Calculated properties

Within HSE06 hybrid DFT, orthorhombic TiVNbHfO8 (Pmmm, orthorhombic) is found to have a magnetic moment of 0.2 Bohr magnetons per atom. monoclinic ordered AlP0.75As0.25 (010) (Cm, monoclinic) (5.9 Å film) was studied in HSE06@PBE, where its conduction band minimum below the vacuum level equals 4.9 eV. Within DFT (PBE), monoclinic ordered GeS0.75Se1.25 (100) (C2, monoclinic) (15.3 Å film) is found to have a VBM depth below vacuum of 5.7 eV. An As substitutional on Ge in trigonal ordered Si0.5Ge0.5 (P3m1, trigonal) (1 in 18) was studied in DFT (PBE) (remark: doubtful: it includes the strain energy of another functional's geometry), where its substitution energy E_sub equals 0.5 eV. Within SevenNet-l3i5 (machine-learned potential), the (11-20) surface of PdTeSe (P3m1) (5.9 Å film) is found to have a surface energy of 0.4 J m⁻². Within DFT (PBE), trigonal Cd2BaP2 (10-11) (P-3m1, trigonal) (6.9 Å film) is found to have a surface energy of 0.3 J m⁻². Within DFT (PBEsol), orthorhombic ordered Al0.25Ga0.75P0.75As0.25 (Amm2, orthorhombic) is found to have a static dielectric constant κ of 13. Within r2SCAN meta-GGA, a Si substitutional on C (site 2 of 3) in rhombohedral ordered Ta0.8Nb0.2C (R-3m, rhombohedral) (1 in 20) (remark: doubtful: it includes the strain energy of another functional's geometry) is found to have a substitution energy E_sub of 3.9 eV. The (100) surface of FeCoNi (C2/m) (17.8 Å film) was studied in DFT-LDA, where its WF equals 5.4 eV. Within DFT (PBE), rutile SnO2 (P4_2/mnm, tetragonal) is found to have an average volume per atom of 12 Å³/atom. When it is measured, the volume is 11.92 Å³/atom (diffraction). Within r2SCAN meta-GGA, cubic ordered Cs0.5Rb0.5SbO3 (Fm-3m, cubic) is found to have a calculated band-gap energy of 0.0 eV. orthorhombic MoNb2N3 (100) (Cmcm, orthorhombic) (13.1 Å film) was studied in DFT-LDA, where its average nearest-neighbor distance equals 2.114 angstrom, its height difference between the highest and lowest nuclei in the film equals 11.52 angstrom and its shortest interatomic distance equals 2.027 angstrom. Within r2SCAN meta-GGA, a two-dimensional (2D) nanosheet of ordered BiSbS1.5Te1.5 (remark: doubtful) is found to have a conduction band minimum below the vacuum level of 5.1 eV. Within DFT (PBE), monoclinic Ni2CoFe2Mn (P2/m, monoclinic) is found to have an average volume per atom of 12 Å³/atom. orthorhombic ordered InSe0.5S0.5 (100) (Pmn2_1, orthorhombic) (6.1 Å film) was studied in BLYP+D3, where its VBM depth below vacuum equals 4.9 eV. Within DFT (PBEsol), a B substitutional on Si (site 5 of 11) in trigonal PbSi11 (P3m1, trigonal) (1 in 44) is found to have a density of states within about 0.4 eV of the Fermi energy of 0.085 states/eV per atom.